Calculated properties

tetragonal K2SnBr6 (No. 128)
functional: r²SCAN+rVV10
formation energy from the elements: -1.4 eV/atom
experimental value: K2SnBr6 (P21/c): formation enthalpy -1214 kJ/mol, or -1.398 eV per atom (at 298 K, by solution calorimetry)

monoclinic Cs3Rb3Br4Cl2 (No. 12)
functional: PBE
formation energy from the elements: -1.9 eV/atom

double perovskite Sr2CuTeO6
functional: HSE06
formation energy from the elements: -1.9 eV/atom

tetragonal Ni7Pd (No. 123)
functional: r2SCAN
formation energy from the elements: 0.0 eV/atom

BeCr3O6 (P21)
functional: r²SCAN+U
formation energy from the elements: -2.4 eV/atom

hexagonal Na2ZnGe (No. 194)
functional: r2SCAN
formation energy from the elements: -0.2 eV/atom

tetragonal Ba2PbTiO6 (No. 123)
functional: HSE06
formation energy from the elements: -2.4 eV/atom

trigonal Zn2NiF6 (No. 162)
functional: r²SCAN+rVV10
formation energy from the elements: -2.5 eV/atom

CoGe(BO3)2 (R-3)
functional: PBE+U
formation energy from the elements: -2.2 eV/atom

rhombohedral Cs2AcTe2 (No. 166)
functional: optB86b-vdW
formation energy from the elements: -1.2 eV/atom

tetragonal Mn2NiZnC (No. 123)
functional: r2SCAN
formation energy from the elements: -0.1 eV/atom

rhombohedral Cu3SbSe3 (No. 148)
functional: r2SCAN
formation energy from the elements: -0.1 eV/atom
experimental value: Cu3SbSe3 (Pnma): formation enthalpy -164 kJ/mol (298 K, EMF)

CaPtBe (P63/mmc), no spin
functional: r2SCAN
formation energy from the elements: -0.7 eV/atom

orthorhombic VO2 (No. 63)
functional: r²SCAN+U
formation energy from the elements: -2.3 eV/atom
experimental value: V2O4 (α, P21/c): formation enthalpy -341.1 kcal/mol, or -2.465 eV/atom (298 K)

tetragonal Fe2Ga9 (No. 139)
functional: r2SCAN
formation energy from the elements: 0.0 eV/atom

rhombohedral ZnMn6O7 (No. 166)
functional: r²SCAN+U
formation energy from the elements: -1.9 eV/atom

trigonal GeP (No. 156)
functional: r²SCAN+D4
formation energy from the elements: 0.1 eV/atom
experimental value: GeP (C2/m): formation enthalpy -21 kJ/mol, or -0.11 eV/atom (298.15 K)

tetragonal LiLaO2 (No. 123)
functional: r²SCAN+rVV10
formation energy from the elements: -3.0 eV/atom

LaZr2Zn6 (P6/mmm)
functional: r2SCAN
formation energy from the elements: -0.4 eV/atom

rhombohedral BiAuS2 (No. 166)
functional: r2SCAN
formation energy from the elements: -0.1 eV/atom

rhombohedral La2TiVO6 (No. 148)
functional: r²SCAN+U
formation energy from the elements: -3.4 eV/atom

CsAuGa (I-42m)
functional: r2SCAN
formation energy from the elements: -0.2 eV/atom

trigonal Li2TaC2 (No. 164)
functional: PBE
formation energy from the elements: 0.0 eV/atom

CuVO3 (Im-3)
functional: PBE
formation energy from the elements: -1.6 eV/atom

orthorhombic CsCu2F7 (No. 51)
functional: r2SCAN
formation energy from the elements: -2.0 eV/atom

rhombohedral CuAu3S2 (No. 166)
functional: r²SCAN+rVV10
formation energy from the elements: 0.0 eV/atom

KNaAg2(CO3)2 (Cm)
functional: r2SCAN
formation energy from the elements: -1.4 eV/atom

SnSe (Cmcm)
functional: HSEsol
formation energy from the elements: -0.4 eV/atom
experimental value: formation enthalpy -94.5 kJ/mol (β, 298 K)

orthorhombic YbMgSi (No. 62)
functional: PBE
formation energy from the elements: -0.5 eV/atom

hexagonal Ca2Mg3N4 (No. 194)
functional: r2SCAN
formation energy from the elements: -0.8 eV/atom

rhombohedral TlInO2 (No. 166)
functional: r²SCANh
formation energy from the elements: -1.3 eV/atom

tetragonal BaCr2P2 (No. 139)
functional: PBE
formation energy from the elements: -0.7 eV/atom